Calculated properties

compound & space group & case & theory & remark & result & experiment \\
\hline
CsK3I4 & Pm-3m & - & PET-OMAD-S (machine-learned potential) & - & volume 47 Å³/atom & - \\
hcp Mg & P63/mmc & -1.5% biaxial strain in the (0001) plane & DFT-PBE & - & volume 23 Å³/atom & unstrained Mg (P63/mmc): volume 23.79 Å³/atom (diffraction) \\
ScInN2 & R3m & - & LDA (VWN) & - & hole mass (harmonic mean over directions) 0.929 m_e & - \\
Si$_{2}$N$_{2}$O (disilicon dinitride oxide) & Cmc2$_{1}$, No. 36 & - & DFT-PBE & - & theoretical smallest direct gap 5.051 eV & - \\
BN (boron nitride) & F-43m, No. 216 & ε$_{biax}$ = +3% in the (110) plane & DFT-PBEsol & - & density 3.329 g/cm³; mean distance to the nearest neighbour 1.572 Å; shortest distance from B to its first shell of neighbours 1.572 Å; longest distance from B to its first shell of neighbours 1.609 Å; strain normal to the (110) plane -0.600 % & unstrained BN (cubic, F-43m): density 3.489 g/cm³ (single crystal) \\
wurtzite gallium nitride & P6$_{3}$mc, No. 186 & at 12 gigapascals & PBE0@PBE & - & theoretical smallest direct gap 4.330 eV & GaN (P63mc) at ambient pressure: band gap 3.42 eV (direct) \\
SiGe & P-3m1 & - & SCAN & - & theoretical band gap 0.3 eV & Si0.5Ge0.5 (alloy, amorphous): optical gap 1.45 eV (film, hydrogenated a-Si,Ge:H, about 50 at.% Ge, glow discharge, Tauc plot) \\
zinc-blende ZnSe & F-43m & at 2 GPa & DFT-PBEsol & - & Poisson's ratio (Hill average) 0.331; longitudinal speed of sound in a polycrystal 4.522 km/s; transverse speed of sound in a polycrystal 2.275 km/s; elastic Debye temperature 272.4 K & ZnSe (F-43m) at ambient pressure: longitudinal speed of sound 4.27 km/s (298 K), transverse speed of sound 2.46 km/s; ZnSe (sphalerite, F-43m) at ambient pressure: Debye temperature 278 K (0 K); ZnSe (zinc blende, F-43m) at ambient pressure: Poisson's ratio 0.28 \\
ordered PbTe$_{0.75}$Se$_{0.25}$ & Pm-3m, No. 221 & - & DFT-PBEsol & - & shear modulus (Hill average) 27.41 GPa; Young's modulus (Hill average) 68.88 GPa; highest zone-centre vibration of the computed cell 90.38 cm⁻¹; Poisson's ratio (Hill average) 0.256; longitudinal speed of sound in a polycrystal 3.172 km/s; transverse speed of sound in a polycrystal 1.816 km/s & - \\
Ga$_{2}$AlPAs$_{2}$ & I-4m2, No. 119 & - & DFT-PBEsol & - & energy of formation -0.4 eV/atom & - \\
ScYN2 & P4/nmm & - & LAK & doubtful: it includes the strain energy of another functional's geometry & energy of formation -1.9 eV/atom & - \\
Nb$_{2}$VB$_{6}$ & R-3m, No. 166 & - & RPBE & - & density of states within about 0.4 eV of the Fermi level 0.394 states/eV per atom & - \\
GaSbBP$_{3}$ & P3m1, No. 156 & at the lattice parameters of GaAlBP$_{3}$ & DFT-PBEsol & - & density of states within about 0.2 eV of the Fermi level 0.509 states/eV per atom & - \\
zinc-blende indium phosphide & F-43m, No. 216 & - & GW (G0W0@PBE) & - & theoretical band gap 1.2 eV & band gap 1.34 eV (zincblende, 300 K, direct) \\
face-centered cubic lithium metal & - & - & DFT-r2SCAN & - & elastic constant C44 10.87 GPa; Drude plasma energy (mean over directions) 6.901 eV; resistivity times mean free path, ρλ (mean over directions) 9.602 10⁻¹⁶ Ω m²; Poisson's ratio (Hill average) 0.318 & Li (Im-3m): plasma energy 6.4 eV (by fitting optical data); Li (bcc, Im-3m): Poisson's ratio 0.36 (polycrystal, derived from measured elastic moduli) \\
Li$_{3}$As (lithium arsenide) & P6$_{3}$/mmc, No. 194 & under uniaxial strain of +3% in the [0001] direction & RPBE & - & volume 17 Å³/atom & unstrained Li3As (P63/mmc): volume 16.27 Å³/atom (diffraction) \\